Calculated properties

With r2SCAN+U+rVV10, we obtain for TiGe2F8 (space group C2/m) a theoretical least direct gap of 2.98 eV. Measurements on Fe4NiMgO8 (alloy, Fd-3m) find a band gap of 1.92 eV (nanostructure, UV-visible spectroscopy). With HSE06, we obtain for Fe4NiMgO8 (space group R3m) a theoretical band gap of 2.7 eV. With r2SCAN, we obtain for Zn2RhSr (space group Cmcm) a volume of 21 Å³ per atom. With r2SCAN+rVV10, we obtain for Sn2AsTe (space group R-3m) a volume of 27 Å³ per atom.